| formula | space group | case | functional | remark | result | expt. |
|---|---|---|---|---|---|---|
| Cs2K2BeAs2 | R-3m | - | PET-MAD-S 1.6 (machine-learned potential) | - | atomic volume 38.9 A^3/atom | - |
| zirconium sulfide ZrS | Cmcm | - | r²SCAN+SOC | - | ΔHf -1.78 eV atom⁻¹ | - |
| intermetallic Cd2Ag3 | Immm | uniaxially strained by -4.5% along [001] | DFT-HSE06 | without LO-TO splitting | ω_max(Γ) 142 cm-1 | - |
| Pt2Si2S3O3 | Cm | - | MACE-MPA-0 (machine-learned potential) | doubtful: it includes the strain energy of another functional's geometry | ΔHf -1.07 eV atom⁻¹ | - |
| calcium copper platinum silicide CaCuPtSi2 | I-4m2 | (001) biaxial strain, ε = +1.2% | DFT (LDA) | - | density of states within about 0.2 eV of the Fermi energy 0.443 states/eV per atom | - |
| intermetallic MnAl2 | P4/mmm | - | DFT (LDA) | - | lowest zone-center optical phonon frequency (negative if imaginary) 216.5 cm-1 | - |
| yttrium nitride YN | P63/mmc | - | GW (G0W0@PBEsol) | - | calculated Eg 1.62 eV | YN (Fm-3m): band gap = 1.5 eV |
| CuPt-ordered InAlP2 | R3m | under 3 GPa pressure | DFT-r2SCAN | - | lattice parameter a 3.970 Å; c-axis length 19.50 Å; density ρ 3.814 g/cm3; mean NN distance 2.383 Å; shortest P–neighbor distance in the first coordination shell 2.328 Å; distance from P to its farthest first-shell neighbor 2.526 Å | - |
| Hg2Mg2Se3Te | P-4m2 | (100) biaxial strain, ε = -1.6% | DFT-HSE06 | - | calculated Eg^dir 0.946 eV; E_strain 3.408 meV/atom; ⟨σ∥⟩ (tension positive) -1.162 GPa | - |
| lithium scandium rhodium arsenide LiScRhAs | F-43m | lattice fixed to that of LiScRhSb | MS2 | - | calculated Eg 0.00 eV | - |
| 2H-SnS2 | - | uniaxially strained by -3% along [1-100] | DD-PBE0 | - | calculated Eg^dir 2.701 eV | unstrained SnS2 (CdI2 type, P-3m1): smallest direct gap = 2.88 eV (single crystal, forbidden direct transitions, optical absorption) |
| PbSnTeSe | P21/m | +2.4% shear strain between [100] and [010] | DFT-PBEsol | - | E_strain 1.590 meV/atom; stress in shear 0.721 GPa | - |
| cadmium selenide CdSe | Fm-3m | (001) biaxial strain, ε = +1% | DFT-HSE06 | without LO-TO splitting | ω_max(Γ) 96 cm-1 | unstrained CdSe (wurtzite, P63mc): zone-centre TO phonon = 164 cm⁻¹ (A1) |
| AgGaSTe | Cc | - | DD-r²SCANH | - | calculated Eg 1.73 eV | - |
| magnesium cadmium zinc sulfide MgCdZn4S6 | Pmm2 | - | DFT-PBEsol | - | εs 8.8 | - |
| Pb4CdTeSe4 | I4/m | - | DFT-r2SCAN | - | lattice parameter a 9.755 Å; c-axis length 6.160 Å; density ρ 7.845 g/cm3; mean NN distance 2.956 Å | - |
| wurtzite CdS | - | uniaxially strained by -1% along [11-20] | vdW-DF-C09 | - | atomic volume 25.2 A^3/atom | unstrained CdS (P63mc): volume = 25.12 Å³/atom (diffraction) |
| intermetallic Sc2AgGa3 | P3m1 | - | MACE-MPA-0 (machine-learned potential) | - | incompressibility 73 GPa | - |
| intermetallic Ti2TaAl3 | Cmmm | - | DFT-PBEsol | - | G_Hill 75.73 GPa; Young's modulus E in the Hill approximation 191.4 GPa; Poisson's ratio (Hill) 0.264; polycrystalline longitudinal sound velocity 6.157 km/s; transverse elastic wave velocity in the polycrystal 3.489 km/s; Debye temperature (elastic) 459.2 K | - |
| TiNiSi4 | R-3m | -0.75% uniaxial strain along [11-20] | DFT-r2SCAN | - | c-axis length 22.72 Å; density ρ 4.160 g/cm3; mean NN distance 2.353 Å; shortest Si–neighbor distance in the first coordination shell 2.275 Å; distance from Si to its farthest first-shell neighbor 2.986 Å; mean ε_trans 0.211 % | - |
| In2AlAsSb2 | I-4m2 | (001) biaxial strain, ε = +1.5% | DFT-HSE06 | - | calculated Eg 0.61 eV | - |
| Mg2Zn3STe4 | R3m | (11-20) biaxial strain, ε = +1.5% | DFT-r2SCAN | - | atomic volume 28.9 A^3/atom | - |
| intermetallic ZrNb2Mo | P4/mmm | - | LAK | - | density of states within about 0.2 eV of the Fermi energy 1.232 states/eV per atom; avg. Fermi velocity vF 3.975 10⁵ m/s | - |
| Si2GeSn | R3m | +0.8% biaxial strain in the (0001) plane | PET-MAD-S 1.6 (machine-learned potential) | - | atomic volume 24.4 A^3/atom | - |